First-principles data

As measured, BiGaTeO6 (P312) has a band gap of 3.49 eV (298 K, UV-vis diffuse reflectance). HSE06 hybrid DFT gives BiGaTeO6 in P-31c a calculated E_gap of 3.53 eV.